Computed values

compound; space group; case; measured; method; remark; cell volume per atom [Å³/atom]
BiLi6KO6; R-3m, No. 166; +1.5% uniaxial strain along [1-100]; unstrained BiLi6KO6 (R-3m): volume = 10.65 Å³/atom (293 K, diffraction); PET-OMAD-S+D3(BJ) (machine-learned potential); -; 10.3
Al4In4ScY3N12; P3m1, No. 156; -; -; PET-MAD-S 1.6 (machine-learned potential); -; 11.5
Ti3SrSn2O9; Cmmm, No. 65; at 4 GPa; -; PBE; -; 12.0
Al2BiLaO6; Imm2, No. 44; -; -; r2SCAN; -; 11.0
Al3NiCoIr; P3m1, No. 156; -; -; MACE-MPA-0 (machine-learned potential); -; 12.6
ordered Ta0.5Nb0.5P; Imm2, No. 44; +1.5% biaxial strain in the (001) plane; -; SevenNet-l3i5 (machine-learned potential); -; 16.3
ordered In0.5Ga0.5Sb; Pmn21, No. 31; -; -; PBEsol; -; 31.5
Sn4ZnMgO10; Amm2, No. 38; -2% biaxial strain in the (001) plane; -; PBEsol; -; 12.8
LiAuCl2; R-3m; at 9 GPa; -; MACE-MPA-0 (machine-learned potential); -; 16.8
MoWS2Se2; P-6m2, No. 187; -0.75% uniaxial strain along [1-100]; -; GFN1-xTB (tight binding); -; 18.1
NbTa3TiC5; Imm2, No. 44; +1.5% uniaxial strain along [001]; -; PBE; -; 11.1
double perovskite MoZnBa2O6; -; at 8 GPa; -; PBE; -; 13.1
chalcopyrite GaCuSe2; I-42d, No. 122; +0.5% uniaxial strain along [001]; unstrained GaCuSe2 (I-42d): volume = 21.76 Å³/atom (293 K, diffraction); PET-OMAD-S+D3(BJ) (machine-learned potential); -; 20.8
ZnCdMg6O8; C2/m, No. 12; +1.5% uniaxial strain along [100]; -; PBE; -; 10.3
LuAlO3; Imma; -; -; PBEsol; -; 9.9
Nb4Te3; R-3m, No. 166; -; -; PBE; -; 22.0
CrNbO4; Cmmm; +1.5% uniaxial strain along [010]; -; PBE; -; 11.1
SnHfSe4; I41/a, No. 88; -; -; PBEsol; -; 23.9
Ni2Co3Mn3; P4mm, No. 99; -; -; SevenNet-0 (machine-learned potential); doubtful: it relaxed to a cell whose proportions differ from the given one's by over 8%; 10.9
W6C5; C2/m; -; -; r2SCAN; -; 11.0
ordered Si0.5Ge0.5; R-3m, No. 166; -; -; LDA; -; 20.7
SnZnN2; R3m, No. 160; at 9 GPa; -; SevenNet-0 (machine-learned potential); -; 13.2
Ba2BiTaO6; R-3; -; -; RPBE; -; 16.7
MnAs; P63/mmc, No. 194; -; MnAs (Pnma): volume = 16.73 Å³/atom (diffraction); MACE-MPA-0 (machine-learned potential); -; 16.5
Te3SeO12; P4/m, No. 83; at 10 GPa; -; PBEsol; -; 11.7
IrTaO4; P21/c, No. 14; -; -; PBEsol; -; 11.3
Sn3Sb2; Pn-3m, No. 224; -; -; PBEsol; -; 35.1
ordered Ga0.5Al0.5As; Cm, No. 8; Cm order; -; GFN1-xTB (tight binding); -; 22.8
ordered ZnS0.5Se0.5; R3m, No. 160; -; -; optB88-vdW; -; 22.2
Hg2Cd2S3Se; P3m1, No. 156; -; -; rev-vdW-DF2; -; 27.3
CaPbHf2O6; P4/mmm; -; -; LDA; -; 13.3
NbTeF2; P4/mmm; -; -; SevenNet-l3i5 (machine-learned potential); -; 23.3